DFT results

According to r2SCAN, ZnSiBi2 (space group P4/mmm) has an electronic density of states near the Fermi level (within about 0.2 eV) of 0.462 states/eV per atom.

According to r2SCAN, B2 PdCu (space group Pm-3m) (at 12 GPa) has a volume per atom of 12.6 A^3/atom. Experiment gives PdCu (Pm-3m) at ambient pressure a volume of 13.34 Å³/atom (diffraction).

According to PBEsol, trigonal PbGe (space group P-3m1) has a volume per atom of 31.5 A^3/atom.

According to LDA, hcp Mg (space group P63/mmc) (+0.75% uniaxial strain along [11-20]) has a lowest zone-center optical phonon frequency (negative if imaginary) of 133.3 cm⁻¹.

At the r2SCAN level, monoclinic Ba4Y2ScGaSe10 (space group Cm) shows a Ga-site bond length averaged over the 5 nearest neighbours of 2.715 Å.

At the MACE-MPA-0+D3(BJ) (machine-learned potential) level, β-tin monosulfide (space group Cmcm) (-1.5% (100) biaxial strain) shows a strain energy of 1.719 meV/atom and an average in-plane stress (σxx + σyy)/2 (tensile > 0) of -0.818 GPa.

At the HSE06@PBE level, anti-Ruddlesden-Popper Sr4P2O (+4.5% (001) biaxial strain) shows a computed E_gap of 1.83 eV.

According to HSE06, hexagonal PbCdSSe (space group P6_3mc) (uniaxially strained by -1.5% along [0001]) has a computed smallest direct gap of 1.933 eV.

At the PBEsol level, TiSiO4 (space group P63mc) shows a D_calc of 1.865 g/cm3, a nearest-neighbor distance averaged over all atoms of 1.662 Å, a cell parameter a of 5.609 Å, a unit-cell edge length c of 9.146 Å and a Ti-site bond length averaged over the 4 nearest neighbours of 1.799 Å.

At the PBE level, rhombohedral ordered FeGe0.25Si0.75 (space group R3) (-2% (0001) biaxial strain) shows a strain energy of 13.23 meV/atom and an average in-plane stress (σxx + σyy)/2 (tensile > 0) of -9.368 GPa.

According to r²SCAN+D3(BJ), rhombohedral ReSSe (space group R3m) has an average Fermi velocity of 2.280 10⁵ m/s.

According to PBE0@PBE, tetragonal HfWO5 (space group I4mm) has a computed smallest direct gap of 3.949 eV.

At the PET-OMAD-S (machine-learned potential) level, orthorhombic MoZrS4 (space group Cmmm) shows a formation enthalpy of -0.94 eV atom⁻¹.

According to r2SCAN, a sheet of WMoS4 (on the lattice of WMoSe4) has an E_vac − E_CBM of 4.90 eV.

At the PBE level, Au2ClBr (space group P3m1) shows a D_calc of 7.550 g/cm3, a unit-cell edge length c of 23.76 Å and an Au-site bond length averaged over the 4 nearest neighbours of 2.697 Å.

At the PBE level, orthorhombic CaFeZn (space group Pmc2_1) shows a magnetic moment per atom of 0.00 Bohr magnetons per atom.